Computed values

Crystal; Space group; System; Method; Remark; Result; measured
hexagonal ZrCuAl; #194; -; MACE-MPA-0 (machine-learned potential); without LO-TO splitting; ω_max(Γ) 310 1/cm; -
tetragonal Ta8Au; #139; -; EAM (force field); -; lowest optical-branch frequency at the BZ center (negative for an imaginary mode) 59.51 1/cm; -
trigonal RbMgAsCl6; #149; -; r²SCAN+rVV10; -; CBM effective mass 1.51 mₑ; -
Cu3Sn; I4/mmm; -; OFR2; -; calculated Eg 0.0 eV; Cu3Sn (phase not stated): band gap 0 eV (a metal, no gap)
ZnCdHg2Te4; P-42m; -; vdW-DF3-opt2; without LO-TO splitting; ω_max(Γ) 164 1/cm; -
orthorhombic InAlSb2; #65; -; r2SCAN; -; heat of formation 0.1 eV per atom; -
orthorhombic PdSe2F; #20; -; MS-PBEl; -; density of states N(E) averaged over approximately EF ± 0.2 eV 0.493 states/eV per atom; -
L12 PtAu3; #221; -; r2SCAN; -; intrinsic resistivity at 300 K 4 μΩ·cm; -
GaAlS3; Cmc21; -; SCAN+rVV10; -; heat of formation -1.1 eV per atom; -
orthorhombic YHf2Ir2; #69; -; r2SCAN; -; "length of lattice vector a 6.287 angstrom; unit cell dimension b 6.292 angstrom; unit cell dimension c 10.95 angstrom; theoretical density 12.74 g/cm³; nearest-neighbor distance averaged over all atoms 2.755 angstrom; mean interatomic distance between hafnium and its 4 nearest neighbouring atoms 2.668 angstrom"; -
tetragonal NbPd2Al3; #123; -; PBEsol; without LO-TO splitting; ω_max(Γ) 335 1/cm; -
Ti4Ru3In; P4/mmm; -; PET-OMat-S (machine-learned potential); -; volume 16 Å³ per atom; -
Hf2Sn; I4/mcm; -; r²SCAN+SOC; -; density of states N(E) averaged over approximately EF ± 0.2 eV 0.333 states/eV per atom; -
rhombohedral MgCdSSe; #160; -; PET-OMAD-S (machine-learned potential); -; "average lattice thermal conductivity at 300 K 7.590 W/(m K); basal-plane (⊥ c) lattice thermal conductivity at T = 300 K 8.449 W/(m K); lattice thermal conductivity parallel to c (300 K) 5.873 W/(m K); average lattice thermal conductivity of the isotopically pure crystal at 300 K 7.788 W/(m K)"; -
cubic Sc6Al2CN; #225; +2.4% strain along [111], no Poisson relaxation; r2SCAN; -; intrinsic resistivity at 300 K 23 μΩ·cm; -
tetragonal Rb2MgSiSe4; #121; same cell size and shape as Rb2MgSiS4; HSE06; -; calculated min. direct gap 3.920 eV; -
hexagonal Fe3Sn2Pb; #187; -; PBEsol; without LO-TO splitting; ω_max(Γ) 254 1/cm; -
AgCuAl2Se4; I-42m; -; HISS; -; lowest optical-branch frequency at the BZ center (negative for an imaginary mode) 62.73 1/cm; -
α-MoB; -; -; rSCAN; doubtful: it includes the strain energy of another functional's geometry; heat of formation -0.5 eV per atom; formation enthalpy -104 kJ/mol (at 298 K)
trigonal CaMg5Bi4; #164; -; mBEEF; doubtful: the gap is so narrow that the bands may be inverted; hole effective mass (harmonic mean over directions) 0.057 mₑ; -
rhombohedral LaBN2; #166; -; PET-MAD-S 1.6 (machine-learned potential); -; heat of formation -1.5 eV per atom; -
rhombohedral Mn2GaB6; #166; same cell size and shape as Al2GaB6; r2SCAN; -; net spin moment 0.8 Bohr magnetons per atom; -
tetragonal Ta3W2Ru; #123; -; SevenNet-l3i5 (machine-learned potential); -; lowest optical-branch frequency at the BZ center (negative for an imaginary mode) 49.01 1/cm; -
2H-BaNiO3; P63/mmc; -; OFR2; -; volume 13 Å³ per atom; volume 13.20 Å³/atom (diffraction)